Within a learned potential, at 300 K with vibrations, on a structure that the potential relaxed and DFT didn't, intermetallic Pd3Cd4Ga [I4/mcm, No. 140] is found to have a mean atomic volume at T = 300 K from a machine-learned force field with lattice vibrations of 17.61 Å^3/atom.
Within a learned potential, at 300 K with vibrations, on a structure that the potential relaxed and DFT didn't, intermetallic Lu2Ni3Zn14 [R-3m, No. 166] is found to have a mean atomic volume at T = 300 K from a machine-learned force field with lattice vibrations of 15.01 Å^3/atom.
NbNi5Ga4 [P63/mmc] was studied in a learned potential, at 300 K with vibrations, on a structure that the potential relaxed and DFT didn't, where its mean atomic volume at T = 300 K from a machine-learned force field with lattice vibrations equals 12.78 Å^3/atom.
When BaMg2Sb2 (P-3m1) is measured, the volume is 31.92 Å³/atom (diffraction). barium magnesium antimonide (BaMg2Sb2) [P-3m1, No. 164] was studied in a learned potential, at 300 K with vibrations, on a structure that the potential relaxed and DFT didn't, where its mean atomic volume at T = 300 K from a machine-learned force field with lattice vibrations equals 32.08 Å^3/atom.
NaZr2TiN4 [Cmmm] was studied in a learned potential, at 300 K with vibrations, on a structure that the potential relaxed and DFT didn't, where its mean atomic volume at T = 300 K from a machine-learned force field with lattice vibrations equals 11.39 Å^3/atom.
strontium osmium arsenide (SrOs4As12) [Im-3, No. 204] was studied in a learned potential, at 300 K with vibrations, on a structure that the potential relaxed and DFT didn't, where its mean atomic volume at T = 300 K from a machine-learned force field with lattice vibrations equals 18.48 Å^3/atom.
Within a learned potential, at 300 K with vibrations, on a structure that the potential relaxed and DFT didn't, intermetallic Tm2Cd5Zn2 [C2/m, No. 12] is found to have a mean atomic volume at T = 300 K from a machine-learned force field with lattice vibrations of 20.94 Å^3/atom.
Within a learned potential, at 300 K with vibrations, on a structure that the potential relaxed and DFT didn't, molybdenum zinc boride (Mo2ZnB2) [Pmmn, No. 59] is found to have a mean atomic volume at T = 300 K from a machine-learned force field with lattice vibrations of 11.17 Å^3/atom.